Computed values

PET-OMat-S (machine-learned potential) predicts that B1 ScS (ε_[110] = +2.4%, uniaxial) has a volume of 17.9 Å^3/atom. In experiments on unstrained ScS (Fm-3m), the volume is 17.23 Å³/atom (diffraction).